{"compound": "BaMnWO6", "space_group": "P312", "system": "(11-20) surface, 10.2 Å film", "method": "r2SCAN", "calculated bandgap [eV]": 1.4}
{"compound": "Cu2CrS4", "space_group": "P-42m", "system": "sheet, 1 layer", "method": "HISS", "calculated bandgap [eV]": 1.5}
{"compound": "Mg4Ag2Au4InHg", "space_group": "P2/m", "method": "HSE06", "calculated bandgap [eV]": 0.0}
{"compound": "RaAgPoF", "space_group": "P4/nmm", "system": "(100) slab, 9.4-Å-thick slab", "method": "r2SCAN", "calculated bandgap [eV]": 0.9}
{"compound": "Ru4PdSi5", "space_group": "P4/mmm", "method": "r2SCAN+SOC", "calculated bandgap [eV]": 0.0}
{"compound": "rhombohedral CdTiO3", "observed": "CdTiO3 (R-3): band gap 4.0 eV (film, 151.04 nm, UV-Vis transmission)", "method": "WC", "calculated bandgap [eV]": 3.0}
{"compound": "Rb2PtAs2", "space_group": "Cmcm", "method": "HISS", "calculated bandgap [eV]": 1.6}
{"compound": "Pt2AuSn4", "system": "(0001)-cut slab, ≈9-Å-thick layer with the outermost Sn substituted by Al, indices in the ordered crystal's lattice basis", "method": "HSE06", "calculated bandgap [eV]": 0.0}
{"compound": "Cd2Zn3S2Se3", "space_group": "R3m", "method": "HISS", "calculated bandgap [eV]": 2.2}
{"compound": "Fe2Co3PtNi2", "space_group": "Cmmm", "method": "PBEsol", "calculated bandgap [eV]": 0.0}
{"compound": "Hf4GeSi", "space_group": "I422", "method": "PBEsol", "calculated bandgap [eV]": 0.0}
{"compound": "Li2TlI3", "space_group": "P-4m2", "method": "HSE06", "calculated bandgap [eV]": 3.8}
{"compound": "Ca2AlGeAs", "space_group": "P21/m", "system": "(010) slab, 12.7-Å-thick slab", "method": "HSE06", "calculated bandgap [eV]": 0.9}
{"compound": "InGaS2", "space_group": "P21/m", "method": "HISS", "calculated bandgap [eV]": 1.7}
{"compound": "Ca5Pt2", "space_group": "C2/c", "system": "(001) slab, 3.7-Å-thick slab", "method": "HSE06", "calculated bandgap [eV]": 0.0}
{"compound": "Ta5Mo", "space_group": "Cmmm", "system": "(010) slab, 20.8-Å-thick slab", "method": "N12", "calculated bandgap [eV]": 0.0}
{"compound": "ZrPt2Se4Te2", "space_group": "Cm", "method": "r2SCAN+D3(BJ)", "remark": "doubtful: the gap is so narrow that the bands may be crossed or inverted", "calculated bandgap [eV]": 0.1}
{"compound": "marrite (AgPbAsS3)", "system": "(001) slab, 7.2-Å-thick slab", "method": "HSE06", "calculated bandgap [eV]": 2.2}
{"compound": "In2Ga2S3Se3", "space_group": "C2", "method": "HSE06", "remark": "doubtful", "calculated bandgap [eV]": 0.6}
{"compound": "Na2Ge2BiSbTe6", "space_group": "Cm", "method": "HSE06", "calculated bandgap [eV]": 1.2}
{"compound": "SrPtWO6", "space_group": "P312", "system": "(11-20) slab, 7.9-Å-thick slab", "method": "HSE06", "remark": "doubtful: a missing or small moment may come from starting with too little spin, or none", "calculated bandgap [eV]": 1.6}
{"compound": "CrPdP", "system": "(10-10) film, about 11 Å thick, with W for the outermost Cr", "method": "HSE06", "calculated bandgap [eV]": 0.0}
{"compound": "HBiSe2O6", "space_group": "Cc", "system": "two-dimensional crystal, 3 monolayers", "method": "rVV10", "calculated bandgap [eV]": 2.3}
{"compound": "PtNi5Al6", "space_group": "Cmmm", "system": "(010) surface, 18.5 Å film", "method": "r2SCAN+rVV10", "calculated bandgap [eV]": 0.0}
{"compound": "Au2Zn2Al", "space_group": "Cmc21", "system": "(010) slab, 13.7-Å-thick slab", "method": "r2SCAN", "calculated bandgap [eV]": 0.0}
{"compound": "HfZrS3Te", "space_group": "Pm", "system": "two-dimensional crystal, 2 monolayers", "method": "HSE06+D3", "calculated bandgap [eV]": 0.5}
{"compound": "K2IrCl2Br4", "space_group": "C2/m", "method": "TASK", "calculated bandgap [eV]": 0.0}
{"compound": "Ti5ZnSb2", "space_group": "I4/mcm", "system": "(101) slab, 11.4-Å-thick slab", "method": "HSE06", "calculated bandgap [eV]": 0.0}
{"compound": "Ba2N", "space_group": "R-3m", "system": "(10-11) surface, 6.7 Å film", "observed": "bulk Ba2N (R-3m): band gap 0 eV (metallic, no gap)", "method": "HSE06", "calculated bandgap [eV]": 0.0}
{"compound": "Sr3IrN3", "space_group": "P63/m", "system": "(0001) slab, 13.1-Å-thick slab", "method": "HSE06", "calculated bandgap [eV]": 0.0}
{"compound": "Cu2GeSe3", "space_group": "Cc", "observed": "band gap 0.81 eV (300 K, optical absorption edge)", "method": "HSE06", "calculated bandgap [eV]": 0.6}
{"compound": "Ba6Au3As2P", "space_group": "Immm", "method": "HSE06", "calculated bandgap [eV]": 1.0}